* MgTe [Fm-3m]: GGA-PBEsol theoretical band gap 0.43 eV; vs observed: MgTe (phase not stated): band gap 3.49 eV
* Li4H2O2BrCl [Pm]: r²SCAN theoretical band gap 4.62 eV
* CdGaAsS [R3m]: HSE theoretical band gap 1.42 eV
* LiInO2 [P3m1], on the lattice of LiTlO2: HSE theoretical band gap 3.45 eV; vs observed: unstrained LiInO2 (tetragonal, I41/amd): band gap 4.0 eV (powder, UV-vis diffuse reflectance)
* intermetallic Zr4AgGa [I422], under uniaxial strain of -2.4% in the [100] direction, other dimensions fixed: r2SCAN+SOC theoretical band gap 0.00 eV
* ordered Mg0.2Cd0.8S0.2Se0.8 [R3m], with the lattice vectors of MgZn4SSe4: PBEsol0 theoretical band gap 2.78 eV
* Ca2ZnAsSb [Cmc2_1]: LDA theoretical band gap 0.43 eV
* SiSSe [C2/m], pressurized to 3 GPa: RS-DDH theoretical band gap 3.21 eV
* ordered Mg0.75Cd0.25S [P-43m], under uniaxial strain of -2.25% in the [001] direction, other dimensions fixed: GLLB-SC theoretical band gap 4.86 eV
* MgCd2PbSSe3 [Pm], with the lattice vectors of MgCd2HgSSe3: B3PW91 theoretical band gap 1.46 eV
* ordered Mg0.25Zn0.75O [I-42m], under uniaxial strain of +1% in the [100] direction, other dimensions fixed: HSE theoretical band gap 3.02 eV; vs observed: Mg0.25Zn0.75O (alloy, P63mc): band gap 3.83 eV (film, optical absorption)
* 4H-carborundum, initial structure: P63mc: HSE theoretical band gap 3.17 eV; vs observed: band gap 3.23 eV (4H, approximate)
* CuIn2 [P4/nmm], on the lattice of AuIn2: r²SCAN theoretical band gap 0.00 eV
* intermetallic Ti3Bi [Pm-3n]: WC theoretical band gap 0.00 eV; vs observed: Ti3Bi (phase not stated): band gap 0 eV (a metal, no gap)
* TiNbSiGe [Pmm2]: HSE03 (remark: doubtful) theoretical band gap 0.00 eV
* CuCNSe [P6_3mc], with the lattice vectors of CuCNS: HSE theoretical band gap 2.66 eV